Li₂Pd₃O₇ [P3] / an optimally tuned hybrid (PBE-based, with a spin-orbit correction) / min. direct gap minus E_g (optimally tuned hybrid DFT) 0.03 eV
FeMoF6 [R-3] / r²SCAN / density 4.15 g/cm³ / energy above the lowest-energy combination of other phases -37 meV atom⁻¹ / atomization energy per atom 4.59 eV per atom
Hg₄SiS₆ [Cc] / r2SCANh / theoretical smallest direct gap 1.29 eV / theoretical SOC-corrected band gap 1.26 eV / density 6.50 g/cm³ / energy above the lowest-energy combination of other phases 11 meV atom⁻¹ [observed: density 6.67 g/cm³ (monoclinic)]
CaBiF₇ [Cmcm] / r²SCAN / density 3.85 g/cm³ / energy above the lowest-energy combination of other phases 23 meV atom⁻¹ / atomization energy per atom 3.91 eV per atom
LiMn₂F₅ [I-42m] / r²SCAN / spin polarisation of the current along its most favourable direction 0.0 % / max. AM spin splitting 0.00 eV / average altermagnetic spin splitting 0.000 eV / altermagnetic (AM) stabilisation energy ΔE = min(E_non-AM) − min(E_AM) -0.5 meV per magnetic atom
GdTi₂B₆ [P6/mmm] / r²SCAN / density 6.06 g/cm³ / atomization energy per atom 6.52 eV per atom / Fermi-level density of states 0.19 per eV per atom
AuTeBr [P21/c] / r2SCAN+D4 / average volume per atom 29.4 Å3/atom
ordered Hf₀.₅Zr₀.₅Zn [Fm-3m] / r²SCAN / ΔE_f -0.28 eV per atom
Y₂Ni₂Pb [P4/mbm] / r²SCAN / net magnetization 0.00 μ_B/atom
MgCu₅Al₂ [P4/mmm] / GGA-PBE / K_0 109 GPa
Tl₂Cu₂SnS₄ [Ibam] / r²SCAN / average volume per atom 23.0 Å3/atom [observed: volume 22.58 Å³/atom (175 K, diffraction)]
Sr₂CuF₆ [P2₁] / r²SCAN / highest magnetic moment on any atom 0.75 μB / saturation magnetic polarisation J_s 0.00 T / energy gain of the FM state over the most stable alternative spin configuration -9 meV per magnetic atom
CoBr₂Cl₂ [P-3m1] / HSE / theoretical smallest direct gap 1.46 eV
La₂NH₃ [R3m] / r²SCAN / net magnetization 0.00 μ_B/atom
LuY3S4I4 [Cmm2] / r2SCAN+rVV10 / net magnetization 0.00 μ_B/atom
ScTiFe₂Co₂ [Imm2] / GGA-PBE / theoretical energy gap 0.00 eV
CaCrSiS4 [I-4] / r2SCAN+rVV10 / density 2.81 g/cm³ / atomization energy per atom 4.58 eV per atom
MnPtZn [Pnma] / r²SCAN / average volume per atom 14.4 Å3/atom
BaHgO2 [P63/mmc] / r²SCAN / theoretical smallest direct gap 3.07 eV
BaMnFe₄O₈ [P3] / r2SCAN+U / average volume per atom 12.6 Å3/atom
CsAs₂F₇ [Fmm2] / r²SCAN / ΔE_f -2.45 eV per atom
K₂HfS₃ [P6₃/mcm] / r2SCAN+rVV10 / net magnetization 0.00 μ_B/atom
MnO3 [P4/mmm] / r2SCAN+U / K_0 147 GPa
GeS₂Br₆F₆ [R-3m] / r2SCAN+D4 / theoretical energy gap 2.63 eV
NaAuTe2 [P4/mbm] / r2SCAN+rVV10 / net magnetization 0.00 μ_B/atom
ordered K₀.₅Na₀.₅VO₃ [C2] / r²SCAN / net magnetization 0.00 μ_B/atom
Fe₂ON [Cm] / r2SCAN+rVV10 / highest magnetic moment on any atom 3.25 μB / saturation magnetic polarisation J_s 0.00 T / energy gain of the FM state over the most stable alternative spin configuration -443.2 meV per magnetic atom
NaLiAgSb [F-43m] / HSE / theoretical smallest direct gap 0.55 eV / density 5.34 g/cm³ / energy above the lowest-energy combination of other phases 25 meV atom⁻¹
CaMn₂SbN [Cmcm] / r²SCAN / highest magnetic moment on any atom 3.16 μB / saturation magnetic polarisation J_s 0.00 T / energy gain of the FM state over the most stable alternative spin configuration -385.4 meV per magnetic atom
LaPtIn [P-62m] / r²SCAN / ΔE_f -1.10 eV per atom
SrSO₄ [I4₁/a] / DD-r2SCANH with spin-orbit coupling / theoretical energy gap 10.29 eV
Cr₂Ni₃B₆ [Amm2] / r²SCAN / average volume per atom 7.9 Å3/atom